Calculated properties

crystal; space group; system; expt.; method; remark; result
PdSn3P4; Pmm2; -; -; DFT-HSE06; doubtful: it includes the strain energy of another functional's geometry; energy relative to the I-42m ordering 69.89 meV atom⁻¹
Ba3HfTiMnO9; P3m1; -; -; DFT-HSE06; -; calculated bandgap 3.08 eV
Mo5CrN6; C2/m; -; -; PET-OMat-S (machine-learned potential); -; average volume per atom 9.9 A^3/atom
AgAlSnS4; C2; constrained to the AgAlGeS4 lattice; -; HSEsol; -; calculated lowest direct band-gap energy E_dir 2.053 eV
Mo4Se6TeS; P1; -; -; r²SCAN+D3(BJ); -; average volume per atom 21.6 A^3/atom
Au2SnSb; P-6m2; -; -; AM05; -; average volume per atom 22.8 A^3/atom
chromium thiochloride (CrSCl); P3m1; under 2 GPa; -; r²SCAN+rVV10; -; net magnetic moment μ 1.00 Bohr magnetons per atom
C5H7Br2N5; Pnma; constrained to the C5H7Cl2N5 lattice; -; r²SCAN+D3(BJ); -; orientationally averaged effective hole mass (harmonic average) 1.639 m_e
Mg2CuScSe4; I-4; at 6 GPa; -; PBE0; -; calculated lowest direct band-gap energy E_dir 4.068 eV
Ti2RuNi2Si5; P4/mmm; -; -; HSEsol; -; calculated bandgap 0.00 eV
cubic perovskite lanthanum aluminium oxide; -; under biaxial strain of +2% in the (001) plane; unstrained LaAlO3 (Pm-3m): volume 11.08 Å³/atom (diffraction); PBEsol+D3(BJ); -; average volume per atom 10.9 A^3/atom
CsHg; Pm-3m; -; -; DFT-HSE06; -; K0 5 GPa